VCu<sub>3</sub>Zn<sub>2</sub> (space group P4/mmm, No. 123) by AM05 => density of states within about 0.4 eV of the Fermi energy 0.536 states/eV per atom
Mg3Zn2Se5 (space group I-4m2), +3% uniaxial strain along [110] by optB88-vdW => strain energy E<sub>s</sub> 2.548 meV/atom, σ (uniaxial, tension positive) 1.089 GPa
Fe2InPb (space group Imm2) by HSE06 => density of states within about 0.4 eV of the Fermi energy 0.317 states/eV per atom, degree of spin polarisation around E<sub>F</sub> -1.33 %, largest on-site spin moment 3.015 Bohr magnetons, alloy formation enthalpy from the P6/mmm parent compounds FeIn and FePb -23.89 meV/atom
CaGaN (space group P4/nmm, No. 129) by r2SCAN => theoretical density 4.296 g/cc, mean nearest-neighbour (NN) spacing 2.038 angstrom, unit-cell parameter a 3.567 angstrom, unit cell dimension c 7.521 angstrom, mean radius of the first coordination shell around the gallium site 1.847 angstrom; vs experimental value: a = 3.57, c = 7.558 Å (Z phase, filled θ-CuTi type); CaGaN (phase not stated): density = 4.29 g/cm³ (tetragonal)
gamma-InSe, sheared by +3% between the [1-100] and [0001] axes by HSE06+D3 (remark: without LO-TO splitting) => highest-frequency Γ mode without LO–TO splitting 231 cm⁻¹; vs experimental value: unstrained InSe (gamma (layered), R3m): highest zone-centre phonon = 227 cm⁻¹ (Raman)
Eu<sub>2</sub>Ag<sub>6</sub>AlGa<sub>3</sub> (space group P-6m2, No. 187) by HSE06 => total magnetic moment per atom 1.22 μB per atom
AgInSe2 (space group R-3m), -0.75% uniaxial strain along [1-100] by r2SCAN => density of states within about 0.2 eV of the Fermi energy 0.219 states/eV per atom, average band velocity magnitude at E<sub>F</sub> 3.481 10⁵ m/s, strain energy E<sub>s</sub> 0.314 meV/atom, σ (uniaxial, tension positive) -0.593 GPa
NaScS2 (space group R3m) by PET-OMat-S (machine-learned potential) (remark: without LO-TO splitting) => highest-frequency Γ mode without LO–TO splitting 343 cm⁻¹
In2Al5Sb7 (space group R3m) by r2SCAN (remark: doubtful) => conduction-band effective mass 0.18 m₀
HgCN<sub>2</sub> (space group R-3m, No. 166) by PBEsol => formation energy per atom 0.48 eV per atom; vs experimental value: HgCN2 (phase not stated): formation enthalpy = 276 kJ/mol, or 0.715 eV/atom (298 K)
Cd<sub>3</sub>Hg<sub>2</sub>S<sub>4</sub>Te (space group Imm2, No. 44) by r2SCAN => unit-cell parameter a 4.288 angstrom, length of lattice vector b 4.292 angstrom, unit cell dimension c 29.77 angstrom, theoretical density 6.027 g/cc, mean nearest-neighbour (NN) spacing 2.587 angstrom, minimum first-shell distance around Hg 2.575 angstrom
Ca2YLuCo4Ge4 (space group C2/m) by PBEsol => average distance from Y to its 12 nearest neighbors 2.871 angstrom, average distance from Lu to its 12 nearest neighbors 2.854 angstrom
Mg<sub>2</sub>Cd<sub>3</sub>S<sub>5</sub> (space group R3m, No. 160), biaxial ε<sub>∥</sub> = +0.75%, (0001) plane by MN15 => calculated E<sub>g</sub>^dir 4.012 eV
Ti<sub>4</sub>NiCu (space group P4/mmm, No. 123) by r2SCAN => density of states within about 0.2 eV of the Fermi energy 0.633 states/eV per atom
AuAg2In (space group I4/mmm) by PET-OMAD-S (machine-learned potential) => lowest optical phonon frequency at Γ (imaginary shown as negative) 77.34 cm⁻¹
ZrTa<sub>2</sub>GaC<sub>2</sub> (space group P6<sub>3</sub>mc, No. 186) by PBEsol => atomic volume 13.7 Å³ per atom
CsBe<sub>4</sub>P<sub>2</sub>As (space group P4/mmm, No. 123) by PBEsol (remark: doubtful: the gap is so narrow that the bands may be inverted) => harmonic mean of the directional hole effective masses 0.287 m₀
Ti<sub>2</sub>Ru<sub>3</sub>In (space group P4/mmm, No. 123) by PET-MAD-S 1.6 (machine-learned potential) => bulk modulus 177 GPa
ZnPbP<sub>2</sub> (space group I-42d, No. 122), biaxial ε<sub>∥</sub> = +1%, (001) plane by PET-OMat-S+D3(BJ) (machine-learned potential) => strain energy E<sub>s</sub> 1.216 meV/atom, ⟨σ<sub>∥</sub>⟩ (tension positive) 0.818 GPa
LaScC (space group Pmmn, No. 59) by PBEsol => ρ(300 K) 114.4 μΩ-cm
GaAlNAs (space group P-4m2, No. 115) by LDA => density of states within about 0.2 eV of the Fermi energy 0.156 states/eV per atom
Ga<sub>4</sub>C<sub>3</sub> (space group R-3m, No. 166) by PET-OMat-S (machine-learned potential) (remark: without LO-TO splitting) => highest-frequency Γ mode without LO–TO splitting 636 cm⁻¹
Cs<sub>3</sub>LaLu<sub>2</sub>S<sub>6</sub> (space group Cm, No. 8) by LDA => atomic volume 27.5 Å³ per atom
CuAuBi<sub>3</sub> (space group P2<sub>1</sub>/m, No. 11) by PET-OMat-S (machine-learned potential) => formation energy per atom 0.06 eV per atom